First-principles data

formula & symmetry & system & experiment & functional & remark & result \\
\hline
Zr$_{6}$FeAl$_{2}$ & P$\bar{6}$2m & Al$_{\mathrm{Zr}}$[0] (14-fold site), 27-atom supercell & - & TASK & - & D(E) averaged from about 0.4 eV below to about 0.4 eV above E$_{F}$ 0.831 states/eV per atom \\
ZrTi$_{2}$N & Cmmm & Sn$_{\mathrm{Ti}}$, on 1 of 18 sublattice sites & - & r2SCAN+D3(BJ)-ATM+SOC & - & D(E) averaged from about 0.4 eV below to about 0.4 eV above E$_{F}$ 0.594 states/eV per atom \\
NpSi$_{3}$ & P4/mmm & V$_{\mathrm{Si}}$[0] (site 2 of 2), 32-atom supercell & - & r²SCAN & - & D(E) averaged from about 0.4 eV below to about 0.4 eV above E$_{F}$ 0.660 states/eV per atom; electron spin polarization in an energy window around E$_{F}$ 0.35 %; maximum spin magnetic moment on a single atom 3.200 μ_B \\
La$_{3}$BiSe$_{2}$ & P$\bar{3}$m1 & - & - & r2SCAN+D4 & - & D(E) averaged from about 0.4 eV below to about 0.4 eV above E$_{F}$ 0.504 states/eV per atom \\
Sn$_{4}$S$_{3}$SeTe$_{4}$ & P3m1 & vanadium dopant on a Sn site (site 1 of 4), on 1 of 12 sublattice sites & - & rVV10 & - & D(E) averaged from about 0.4 eV below to about 0.4 eV above E$_{F}$ 0.513 states/eV per atom \\
L21 MnCo$_{2}$Si & - & Zr$_{\mathrm{Co}}$, on 1 of 16 sublattice sites & - & OFR2 & - & D(E) averaged from about 0.4 eV below to about 0.4 eV above E$_{F}$ 0.379 states/eV per atom; electron spin polarization in an energy window around E$_{F}$ 32.85 %; M$_{tot}$ per cell 40.63 μ_B; maximum spin magnetic moment on a single atom 3.149 μ_B \\
ZrNb3N4 & P-6m2 & - & - & BEEF-vdW & - & D(E) averaged from about 0.4 eV below to about 0.4 eV above E$_{F}$ 0.272 states/eV per atom \\
Sc5Cu2 & C2/c & neutral Sc vacancy (next to 4 Cu and 8 Sc), 28-atom cell & - & r²SCAN & - & D(E) averaged from about 0.4 eV below to about 0.4 eV above E$_{F}$ 0.981 states/eV per atom \\
EuC$_{2}$ & I4/mmm & V$_{\mathrm{Eu}}$[0], 24-atom supercell & - & HSE & - & D(E) averaged from about 0.4 eV below to about 0.4 eV above E$_{F}$ 0.374 states/eV per atom; electron spin polarization in an energy window around E$_{F}$ 91.35 %; M$_{tot}$ per cell 46.91 μ_B; maximum spin magnetic moment on a single atom 6.617 μ_B \\
Mg$_{4}$RhAg & P4/mmm & Cu$_{\mathrm{Ag}}$, on 1 of 4 sublattice sites & - & MS-PBEl & doubtful & D(E) averaged from about 0.4 eV below to about 0.4 eV above E$_{F}$ 0.285 states/eV per atom \\
Pt2Zn3Sn2 & P63/mmc & Al substituting for Zn (9-fold site), 1 in 18 & - & r²SCAN & - & D(E) averaged from about 0.4 eV below to about 0.4 eV above E$_{F}$ 0.247 states/eV per atom \\
LaAu6Si2 & P4/mmm & Ga substituting for Si, 1 in 8 & - & r²SCAN & - & D(E) averaged from about 0.4 eV below to about 0.4 eV above E$_{F}$ 0.334 states/eV per atom \\
Ca$_{2}$Pt$_{4}$GaSi$_{3}$ & P$\bar{4}$m2 & - & - & HSE12s & - & D(E) averaged from about 0.4 eV below to about 0.4 eV above E$_{F}$ 0.411 states/eV per atom \\
La3Pd8Cu & Cm & neutral La vacancy (next to 4 La and 12 Pd), 36-atom cell & - & HSE & - & D(E) averaged from about 0.4 eV below to about 0.4 eV above E$_{F}$ 0.319 states/eV per atom \\
YPt$_{2}$Si & Pnma & Al$_{\mathrm{Si}}$, on 1 of 8 sublattice sites & - & r2SCAN+SOC & - & D(E) averaged from about 0.4 eV below to about 0.4 eV above E$_{F}$ 0.345 states/eV per atom \\
Cu$_{3}$Sn & I4/mmm & Li$_{\mathrm{Cu}}$ (site 2 of 2), on 1 of 24 sublattice sites & - & r2SCAN+rVV10 & - & D(E) averaged from about 0.4 eV below to about 0.4 eV above E$_{F}$ 0.253 states/eV per atom \\
Hf2IrSi2 & C2/m & - & - & r²SCAN & - & D(E) averaged from about 0.4 eV below to about 0.4 eV above E$_{F}$ 0.325 states/eV per atom \\
Ta4CN & C2/m & neutral Ta vacancy (next to 1 C and 2 N), 36-atom cell & - & SG4 & - & D(E) averaged from about 0.4 eV below to about 0.4 eV above E$_{F}$ 0.334 states/eV per atom \\
Sc8BiSbTe6 & Fmm2 & - & - & HSE & - & D(E) averaged from about 0.4 eV below to about 0.4 eV above E$_{F}$ 0.432 states/eV per atom; ΔH$_{mix}$ relative to Sc$_{4}$SbTe$_{3}$ (Pmm2) and Sc$_{4}$BiTe$_{3}$ (Pmm2) -0.323 meV atom⁻¹ \\
YZrBi & I4/mmm & Sn$_{\mathrm{Bi}}$, on 1 of 10 sublattice sites & - & GGA-PBEsol & - & D(E) averaged from about 0.4 eV below to about 0.4 eV above E$_{F}$ 0.936 states/eV per atom \\
Sr$_{4}$SbP$_{2}$ & I$\bar{4}$2d & Xe$_{\mathrm{i}}$[0], 28-atom supercell & - & HSE & doubtful: the cells may differ in a second way, such as a distortion that only some of them made, so their differences needn't come from the stated change & D(E) averaged from about 0.4 eV below to about 0.4 eV above E$_{F}$ 0.002 states/eV per atom \\
Sc$_{4}$GeSe$_{3}$ & I4/mmm & V$_{\mathrm{Ge}}$[0], 32-atom supercell & - & r²SCAN & - & D(E) averaged from about 0.4 eV below to about 0.4 eV above E$_{F}$ 0.513 states/eV per atom \\
Pt$_{2}$NiCu$_{2}$Al$_{7}$ & Cm & - & - & HISS & - & D(E) averaged from about 0.4 eV below to about 0.4 eV above E$_{F}$ 0.342 states/eV per atom \\
Rh6MnNb & P4/mmm & - & - & r²SCAN & - & D(E) averaged from about 0.4 eV below to about 0.4 eV above E$_{F}$ 0.881 states/eV per atom; electron spin polarization in an energy window around E$_{F}$ 13.86 %; maximum spin magnetic moment on a single atom 3.954 μ_B \\
ZrV$_{3}$Mo$_{2}$N$_{6}$ & P3m1 & Va$_{\mathrm{Zr}}$[0], 48-atom supercell & - & HSE & - & D(E) averaged from about 0.4 eV below to about 0.4 eV above E$_{F}$ 0.411 states/eV per atom \\
V$_{2}$CoAl & I4/mmm & Va$_{\mathrm{Al}}$[0], 32-atom supercell & - & r²SCAN & - & D(E) averaged from about 0.4 eV below to about 0.4 eV above E$_{F}$ 0.765 states/eV per atom; electron spin polarization in an energy window around E$_{F}$ 1.67 %; M$_{tot}$ per cell 4.78 μ_B; maximum spin magnetic moment on a single atom 0.892 μ_B \\
fluorite-type NiSi$_{2}$ & - & Ir$_{\mathrm{Si}}$, on 1 of 16 sublattice sites & - & rev-vdW-DF2 & - & D(E) averaged from about 0.4 eV below to about 0.4 eV above E$_{F}$ 0.330 states/eV per atom \\
WMoC$_{2}$ & Imm2 & - & - & HSE03 & - & D(E) averaged from about 0.4 eV below to about 0.4 eV above E$_{F}$ 0.150 states/eV per atom \\
Y$_{4}$C$_{5}$ & Pbam & - & - & DFT-LDA & - & D(E) averaged from about 0.4 eV below to about 0.4 eV above E$_{F}$ 0.372 states/eV per atom \\
PtZn$_{3}$ & Pmmn & Co$_{\mathrm{Pt}}$, on 1 of 8 sublattice sites & - & r2SCAN+rVV10 & - & D(E) averaged from about 0.4 eV below to about 0.4 eV above E$_{F}$ 0.294 states/eV per atom \\
Zr2WMoS8 & Pmm2 & neutral S vacancy (next to 1 W and 2 Zr), 24-atom cell & - & GFN1-xTB (tight binding) & doubtful: it relaxed to a cell whose proportions differ from the given one's by over 8% & D(E) averaged from about 0.4 eV below to about 0.4 eV above E$_{F}$ 0.603 states/eV per atom \\
MnAuSb & F-43m & - & ordered moment 4.2 μB (for Mn) & DFT-LDA & - & D(E) averaged from about 0.4 eV below to about 0.4 eV above E$_{F}$ 0.709 states/eV per atom; electron spin polarization in an energy window around E$_{F}$ -60.11 %; maximum spin magnetic moment on a single atom 3.918 μ_B; spin-orbit-induced magnetic anisotropy energy (positive for an easy axis) 0.000 meV atom⁻¹; magneto-crystalline anisotropy energy (MAE) per volume (positive values favour an easy axis) 0.000 MJ/m³; orbital moment m$_{orb}$ of the most strongly magnetic element 0.031 μ_B \\